DFT results

Task: estimate the r2SCAN meta-GGA result for orthorhombic SnIn2ZnN4 (space group #36).
Answer: density 6.72 g/cm³ and cohesive energy 3.67 eV/atom

Q: What does r2SCAN meta-GGA give for trigonal TaMg2LaN4 (space group #152)?
A: The shear modulus is 61 GPa and the Young's modulus is 154 GPa.

Q: What does r2SCAN0 give for HgSi2O5 (space group P21/c)?
A: The electronic permittivity is 2.43, the lowest optical vibration at Γ is 29 cm⁻¹ and the highest vibration at Γ, with the longitudinal shift is 1201 cm⁻¹.

Q: What does r2SCAN, from the optical spectrum give for cubic FeCa3Sb (space group #221)?
A: The plasma energy of the free electrons is 3.31 eV.

Q: What does r2SCAN meta-GGA give for monoclinic VTaLa2O8 (space group #8)?
A: The electronic permittivity by r2SCAN is 5.42.

Q: What does HSE06 hybrid DFT give for hexagonal NbTaNa2O4 (space group #187)?
A: The theoretical band gap is 2.05 eV.

Task: estimate the r2SCAN+rVV10 result for rhombohedral ReHfK2O6 (space group #166) (remark: the magnetic order is undecided).
Answer: largest atomic moment 0.84 μB, magnetisation 0.08 T, size of the spin polarisation at Fermi level 100 % and lead of parallel spins over the best other order 3 meV per magnetic atom

Task: estimate the r2SCAN meta-GGA result for cubic AlIrSc2 (space group #225).
Answer: bulk modulus 127 GPa

Q: What does r2SCAN meta-GGA give for rhombohedral NiCaO2 (space group #166)?
A: The density is 4.92 g/cm³, the energy above competing phases is 59 meV/atom and the cohesive energy is 5.24 eV/atom.

Q: What does HSE06 hybrid DFT give for monoclinic VPtB5P6O26 (space group #3)?
A: The theoretical band gap is 2.11 eV.

Task: estimate the r2SCANh result for tetragonal CsLuO4 (space group #88) (remark: without LO-TO splitting).
Answer: top optical phonon 869 cm⁻¹

Q: What does linear response in PBEsol give for cubic Tc2VTi (space group #225)?
A: The electron-phonon coupling λ is 0.41.

Task: estimate the r2SCAN meta-GGA result for tetragonal Ga6Er (space group #125).
Answer: plasma energy in r2SCAN 4.77 eV, phonon-limited resistivity at 77 K by Ziman's formula in r2SCAN 5.45 μΩ cm, Drude lifetime of the electrons at 300 K in r2SCAN 8.5 fs, rise of the phonon-limited resistivity with temperature at 300 K in r2SCAN 0.343 % per K, ratio of the highest to the lowest resistivity by direction 2.43 and phonon-limited resistivity at 300 K along the best direction 20.31 μΩ cm

Q: What does strained cells' levels (r2SCAN, without spin-orbit coupling) give for orthorhombic AlHg2CuTe4 (space group #31) (temperature: 300, bands: hse06, carriers: electrons, doping: 19)?
A: The electrons' deformation potential is 6.1 eV.

Task: estimate the r2SCAN meta-GGA result for the (120) surface of CsBaVO4 (space group P212121).
Answer: surface energy 0.45 J/m²

Q: What does r2SCAN meta-GGA give for the (131) surface of orthorhombic TiAlCaN3 (space group #63) (remark: perhaps lowered by a distortion)?
A: The surface energy is 1.00 J/m².

Q: What does Boltzmann equation in r2SCAN+U give for NaMoO2 (space group R-3m) (temperature: 300)?
A: The mean width of the phonons, as a share of their frequency, in r2SCAN+U at 300 K is 1.3 % and the share of the lattice thermal conductivity that is tunnelling between modes at 300 K by the Boltzmann equation in r2SCAN+U is 0.99 %.

Task: estimate the r2SCAN meta-GGA result for monoclinic Sr2PH (space group #14).
Answer: electronic permittivity by r2SCAN 5.85

Task: estimate the r2SCAN meta-GGA result for rhombohedral AlZnPSe (space group #160) (carriers: holes, per-atom: 0.1).
Answer: superconducting temperature with 0.1 holes per atom in r2SCAN 0.1 K, superconducting temperature by anisotropic theory with 0.1 holes per atom in r2SCAN 0.1 K, electron-phonon coupling λ with 0.1 holes per atom in r2SCAN 0.31 and logarithmic mean energy of the phonons that couple with 0.1 holes per atom in r2SCAN 17.6 meV

Task: estimate the r2SCAN+U+rVV10 result for orthorhombic CuTmO3 (space group #62).
Answer: density 9.00 g/cm³ and energy above competing phases 54 meV/atom

Task: estimate the r2SCAN meta-GGA result for tetragonal magnesium bismuthide (Mg3Bi2) (space group #122) (temperature: 300).
Answer: lattice thermal conductivity in its best direction at 300 K by the Boltzmann equation in r2SCAN 2.19 W/(m K), mean lattice thermal conductivity with one isotope of each element at 300 K by the Boltzmann equation in r2SCAN 2.07 W/(m K), share of the heat-carrying phonons' scattering that is by four-phonon collisions at 300 K by the Boltzmann equation in r2SCAN 13.8 %, free path beyond which half of the heat is carried at 300 K by the Boltzmann equation in r2SCAN 55.2 nm, lattice thermal conductivity along a at 300 K by the Boltzmann equation in r2SCAN 2.19 W/(m K) and lattice thermal conductivity along b at 300 K by the Boltzmann equation in r2SCAN 2.19 W/(m K)
Measurements on Mg3Bi2 (P-3m1) find a thermal conductivity of 1.59 W/(m K) (in the basal plane, 295 K, less the electrons' part, PPMS thermal transport).

Q: What does HSEsol give for cubic ruthenium monosilicide (RuSi) (space group #216) (remark: without LO-TO splitting)?
A: The top optical phonon is 420 cm⁻¹.

Task: estimate the r2SCAN meta-GGA result for Be2PtO3 (space group P42/mmc).
Answer: volume 8.8 Å³ per atom

Q: What does Boltzmann equation in r2SCAN+U, with Ni's mass set to 235 give for triclinic Cs3NiO4 (space group #2) (temperature: 300, mass of: Ni, mass: 235.0) (remark: without scattering by spins)?
A: The lattice thermal conductivity along b at 300 K by the Boltzmann equation in r2SCAN+U, with one element's mass changed is 0.64 W/(m K) and the lattice thermal conductivity along c at 300 K by the Boltzmann equation in r2SCAN+U, with one element's mass changed is 0.63 W/(m K).